Simulation summary

Ga₂Co₃Ge (Cmmm, #65) (shear strain of +3.6% between the [100] and [001] directions) was studied in HSE, where its total magnetic moment per atom equals 0.42 μ_B/atom.
Within MACE-MPA-0 (machine-learned potential), RuSi (ruthenium monosilicide) (Immm, #71) (remark: without LO-TO splitting) is found to have a highest optical phonon frequency at Γ of 394 cm^-1.
Cs3AuO (Pm-3m) was studied in GGA-PBEsol, where its polycrystalline longitudinal sound velocity equals 2.136 km/s, its isotropic aggregate VS equals 1.114 km/s and its Debye temperature ΘD from the average sound velocity equals 110.7 K.
Within r²SCAN, MgH₂ (magnesium hydride) (Pnma, #62) is found to have a lowest ω_opt(Γ) (< 0 if imaginary) of 130.1 cm^-1.
Bi₃SbS₃Te₃ (Pm, #6) (uniaxial strain ∥ [010]: -2.4%, transverse dimensions constant) was studied in ωB97X, where its calculated smallest direct gap equals 4.758 eV.
AgEuSeF (P4/nmm, #129) (+3% uniaxial strain parallel to [110]) was studied in r²SCAN, where its lowest ω_opt(Γ) (< 0 if imaginary) equals 39.84 cm^-1.
Within r²SCAN+D3(BJ), Mo₃TiS₄Te₄ (P3m1, #156) (-1% uniaxial strain parallel to [112̄0]) is found to have a lowest ω_opt(Γ) (< 0 if imaginary) of 15.90 cm^-1.
Within BLYP+D3(BJ), Bi₂CaO₆ (P3̄1m, #162) (+1% biaxial (0001) strain at constant perpendicular cell length) (remark: doubtful: it relaxed to a cell whose proportions differ from the given one's by over 8%) is found to have a lowest ω_opt(Γ) (< 0 if imaginary) of 52.47 cm^-1.
Ni₂Ti (Fd3̄m, #227) (-0.8% uniaxial strain parallel to [001]) was studied in GGA-PBEsol, where its average DOS within approximately ±0.2 eV of the Fermi level equals 1.322 states/eV per atom, its elastic strain energy equals 0.520 meV per atom and its axial stress under uniaxial loading (tensile positive) equals -1.747 GPa.
AlNiMoTi (F4̄3m, #216) was studied in PET-OMat-S (machine-learned potential), where its polycrystalline longitudinal sound velocity equals 5.771 km/s, its isotropic aggregate VS equals 2.767 km/s and its Debye temperature ΘD from the average sound velocity equals 382.4 K.
Ta₂O₅ (tantalum pentoxide) (Pmmn, #59) ((001) biaxial strain, ε = -2%) was studied in PET-OMat-S (machine-learned potential), where its orientation-averaged phonon thermal conductivity at 300 K equals 8.193 W/(m·K) and its Tr(κL)/3 at 300 K with zero isotopic mass variance equals 8.199 W/(m·K). Measurements on Ta2O5 (phase not stated) find a thermal conductivity of 0.2 W/(m K) (thin film coating, photothermal displacement).
B₂AsN (P4̄m2, #115) ((001) biaxial strain, ε = +1%) was studied in MACE-MPA-0 (machine-learned potential) (remark: doubtful: it relaxed to a cell whose proportions differ from the given one's by over 8%), where its average volume per atom equals 9.9 Å³ per atom.
Ag₂MgSiTe₄ (I4̄2m, #121) ((100) biaxial strain, ε = -3%) was studied in r²SCAN, where its elastic strain energy equals 7.740 meV per atom and its avg. in-plane stress (+ = tension) equals -1.332 GPa.
NiCo₂Mo₃ (P6̄m2, #187) (cell parameters taken from Mo₃Ru₂Ni) was studied in HSE (remark: doubtful), where its lowest ω_opt(Γ) (< 0 if imaginary) equals 30.18 cm^-1.
NiCu₃ (P6₃/mmc, #194) (cell parameters taken from Cu₃Al) was studied in GGA-PBEsol, where its phonon-limited basal-plane resistivity at 300 K equals 5.073 μΩ-cm, its phonon resistivity ρph parallel to c at T = 300 K equals 4.104 μΩ-cm, its total EPC strength λ equals 0.125 and its electronic mean free path ℓ at 300 K equals 19.97 nm. In the lab, unstrained Cu0.75Ni0.25 (alloy, Fm-3m) shows a resistivity of 30.6 μΩ cm (polycrystal, 293 K, annealed, nominal composition).
Within GGA-PBEsol, TiZr₂Ca₃N₆ (C2/m, #12) (remark: doubtful: the gap is so narrow that the bands may be inverted) is found to have a direction-averaged hole mass mh (harmonic mean) of 0.378 m_e.
ZnGaSnBi2Sb (Imm2) was studied in r²SCAN, where its lattice parameter a equals 4.507 Å, its unit-cell edge length b equals 4.565 Å, its unit-cell edge length c equals 19.13 Å, its density equals 6.696 g cm⁻³, its average nearest-neighbour interatomic distance equals 2.730 Å and its mean nearest-neighbour (NN) distance of antimony for a coordination number of 4 equals 2.665 Å.
Within r²SCAN, ordered In₀.₂Al₀.₈P (R3m, #160) is found to have an average volume per atom of 21.5 Å³ per atom.
Within r²SCAN, scheelite-type scandium vanadate (I4₁/a, #88) ((110) biaxial strain, ε = -1%) (remark: without LO-TO splitting) is found to have a highest optical phonon frequency at Γ of 848 cm^-1. When unstrained ScVO4 (I41/a) is measured, the highest zone-centre phonon is 826.1 cm⁻¹ (powder, Raman).
Al₂Ni₃PdZr₂ (P3m1, #156) was studied in HSE, where its average volume per atom equals 15.1 Å³ per atom.
In2Al2N3As (Cmm2) (at 3 GPa) was studied in r²SCAN, where its average volume per atom equals 15.1 Å³ per atom.
Within revPBE0, AuLa₂LiO₂Se₂ (P4̄m2, #115) ((001) biaxial strain, ε = +1.6%) is found to have a calculated band gap of 2.86 eV.
BN (boron nitride) (F4̄3m, #216) ((111) biaxial strain, ε = +1%) was studied in r²SCAN (remark: without LO-TO splitting), where its highest optical phonon frequency at Γ equals 1041 cm^-1. When unstrained BN (zinc blende, F-43m) is measured, the highest zone-centre phonon is 1055 cm⁻¹ (UV Raman).
Within r²SCAN-L, SnIn2S2Te2 (R3m) is found to have an average DOS within approximately ±0.2 eV of the Fermi level of 0.265 states/eV per atom.